Benchmark for La4Sb3 (I-43d)

Formation energy
- calculated, DFT (r2SCAN): -1.333 eV/atom
- calculated, DFT (PBEsol): -1.15 eV/atom
- calculated, PET-OMat-S (machine-learned potential): -1.137 eV/atom
- calculated, r²SCANh: -1.389 eV/atom
- calculated, DFT (PBE): -1.137 eV/atom
- calculated, r²SCAN+rVV10: -1.338 eV/atom
- expt.: -832.1 kJ/mol, or -1.232 eV/atom (formation enthalpy, 300 K, direct-reaction isoperibol calorimetry)

Volume
- calculated, PET-OMAD-S (machine-learned potential): 31.57 Å³/atom
- calculated, DFT (PBEsol): 31.27 Å³/atom
- calculated, DFT (r2SCAN): 32.83 Å³/atom
- calculated, r²SCAN+rVV10: 32.34 Å³/atom
- calculated, PET-OMat-S (machine-learned potential): 32.65 Å³/atom
- calculated, r²SCANh: 32.72 Å³/atom
- calculated, DFT (PBE): 32.71 Å³/atom
- expt.: 32.08 Å³/atom (diffraction)
- expt.: 31.89 Å³/atom (diffraction)

Lattice constant a
- calculated, DFT (PBEsol): 9.568 Å
- calculated, DFT (PBE): 9.711 Å
- expt.: 9.63 Å
- expt.: 9.649 Å (diffraction)

Superconducting temperature
- calculated, PBEsol with spin–orbit coupling, by Allen and Dynes formula: 1.4 K
- calculated, PBEsol with spin–orbit coupling, by McMillan's formula: 1.4 K
- calculated, PBEsol with spin–orbit coupling: 1.2 K
- calculated, r²SCAN, by McMillan's formula: 2.8 K
- calculated, DFT (r2SCAN): 2.6 K
- calculated, r²SCAN, by Allen and Dynes formula: 2.9 K
- expt.: 0.25 K (anti-Th3P4 type)

Band gap
- calculated, vdW-DF-cx: 0.00 eV
- calculated, hybrid DFT (HSE06): 0.00 eV
- calculated, DFT (r2SCAN): 0.00 eV
- calculated, revTPSS: 0.00 eV
- calculated, PW91: 0.00 eV
- calculated, r²SCANh: 0.00 eV
- calculated, DFT (PBEsol): 0.00 eV
- calculated, DFT (PBE): 0.00 eV
- calculated, r²SCAN+rVV10: 0.00 eV
- expt.: 0 eV (anti-Th3P4 type, a metal, no gap)